Calculated properties

At the r2SCAN level, a neutral missing zinc atom in ZnMg2O3 [P-3m1] (periodic cell with 24 atoms) shows a calculated widest gap near the Fermi level of 4.180 eV and a calculated gap between filled and empty levels of 0.000 eV.
At the PBE level, T2-Al2MgC2 (remark: doubtful: the k-points may have missed a band edge, or a crossing of bands) shows a calculated widest gap near the Fermi level of 1.841 eV and a calculated gap between filled and empty levels of 1.841 eV.
At the r2SCAN level, neutral antisite bismuth on the thallium sublattice in BiTlS2 [R-3m] ((0001)-oriented, in-plane biaxial strain of +1.5%, supercell size 28 atoms) shows a calculated widest gap near the Fermi level of 0.761 eV and a calculated gap between filled and empty levels of 0.000 eV. Measurements on undoped BiTlS2 (R-3m) find a band gap of 0.4 eV.
At the r²SCAN0 level, a neutral O vacancy (2-fold site) in Cs3ScV2O8 [P-3m1] (28-atom cell) shows a calculated widest gap near the Fermi level of 2.668 eV and a calculated gap between filled and empty levels of 2.478 eV.
According to PBEsol, a neutral missing oxygen atom (next to 1 Zr) in TiZrPb2O6 [Pm] (periodic cell with 30 atoms) has a calculated widest gap near the Fermi level of 1.634 eV and a calculated gap between filled and empty levels of 0.502 eV.
According to r²SCAN0, a bismuth dopant on a selenium site in Mg4TeSe3 [P-43m] (on 1 of 12 sublattice sites) has a calculated widest gap near the Fermi level of 1.593 eV, a calculated gap between filled and empty levels of 0.000 eV, a net spin moment of the cell of 1 μB and a largest spin moment on one atom of 0.494 μB.
At the HSE06 level, a phosphorus dopant on a selenium site (next to 3 Cd and 1 Mn) in MnCdSe2 [Cm] (on 1 of 16 sublattice sites) shows a calculated widest gap near the Fermi level of 1.302 eV, a calculated gap between filled and empty levels of 0.449 eV, a net spin moment of the cell of 1 μB and a largest spin moment on one atom of 4.395 μB.
According to PBEsol, an antimony dopant on a cadmium site in CdGeO3 ilmenite (with 12.5% antimony) has a calculated widest gap near the Fermi level of 1.406 eV and a calculated gap between filled and empty levels of 0.000 eV.
According to r²SCAN+rVV10, a neutral Se vacancy (site 4 of 4) in Sn3S2Se4 [P3m1] (36-atom cell) has a calculated widest gap near the Fermi level of 0.330 eV and a calculated gap between filled and empty levels of 0.330 eV.
According to PBEsol, ZnHgMgTe3 [P3m1] has a calculated widest gap near the Fermi level of 0.425 eV and a calculated gap between filled and empty levels of 0.425 eV.
At the PBE level, an aluminum dopant on a tin site in vacancy-ordered double perovskite SnRb2Cl6 (on 1 of 4 sublattice sites) shows a calculated widest gap near the Fermi level of 2.424 eV and a calculated gap between filled and empty levels of 0.000 eV. Experiment gives undoped SnRb2Cl6 (Fm-3m) an optical gap of 4.42 eV (powder, diffuse reflectance).
At the PBEsol level, a neutral missing oxygen atom (site 4 of 4) in Zn5MgO6 [R3] (periodic cell with 24 atoms) shows a calculated widest gap near the Fermi level of 1.451 eV and a calculated gap between filled and empty levels of 1.451 eV.
According to PBEsol+D3, a tin dopant on a gallium site in GaP [I-4m2] (doped at 1 in 16, biaxially strained by +2.4% in the (001) plane) has a calculated widest gap near the Fermi level of 1.088 eV and a calculated gap between filled and empty levels of 0.000 eV. Experiment gives undoped GaP (F-43m) a band gap of 2.26 eV (approximate).
At the r2SCAN level, In4SeS3 [Pm] shows a calculated widest gap near the Fermi level of 1.648 eV and a calculated gap between filled and empty levels of 1.648 eV.
At the HSE06 level, a neutral missing titanium atom (site 1 of 2) in Pt2Ti2GeSi [P-4m2] ((001)-oriented, in-plane biaxial strain of -0.75%, supercell size 48 atoms) shows a calculated widest gap near the Fermi level of 0.540 eV, a calculated gap between filled and empty levels of 0.000 eV and a largest spin moment on one atom of 0.131 μB.
At the r²SCAN+D3(BJ) level, Al3Ga2InAs6 [P1] shows a calculated widest gap near the Fermi level of 1.139 eV and a calculated gap between filled and empty levels of 1.139 eV.
According to PBEsol+D3, Ga substituting for Hg in HgMgS2 [P3m1] (11.1% Ga) has a calculated widest gap near the Fermi level of 0.976 eV and a calculated gap between filled and empty levels of 0.000 eV.
At the HSE06@PBE level, a neutral missing oxygen atom (next to 3 Cd and 1 Zn) in Zn4Cd3MgO8 [P3m1] (periodic cell with 32 atoms) shows a calculated widest gap near the Fermi level of 1.520 eV and a calculated gap between filled and empty levels of 1.520 eV.
According to HSEsol, a neutral missing zinc atom (site 2 of 2) in Zn3Cd2MgO6 [C222] (periodic cell with 24 atoms) (remark: doubtful) has a calculated widest gap near the Fermi level of 1.063 eV.
According to PBEsol, AlGaB2N4 [Cm] has a calculated widest gap near the Fermi level of 3.905 eV and a calculated gap between filled and empty levels of 3.905 eV.
According to PBEsol, a neutral missing sulfur atom in CaSO4 [Pmn2_1] (periodic cell with 24 atoms) has a calculated widest gap near the Fermi level of 3.084 eV and a calculated gap between filled and empty levels of 1.289 eV.
According to HSE03, a gallium dopant on a silicon site in orthorhombic ZnSiN2 (with 25% gallium) has a calculated widest gap near the Fermi level of 3.863 eV and a calculated gap between filled and empty levels of 0.000 eV.
At the PBEsol level, a neutral missing bismuth atom in a sheet of Bi2Te3 (periodic cell with 35 atoms) shows a calculated widest gap near the Fermi level of 0.616 eV and a calculated gap between filled and empty levels of 0.000 eV.
According to PBEsol, neutral hydrogen in an interstitial position in AlGaN2 [P3m1] (periodic cell with 36 atoms) has a calculated widest gap near the Fermi level of 2.400 eV and a calculated gap between filled and empty levels of 0.000 eV.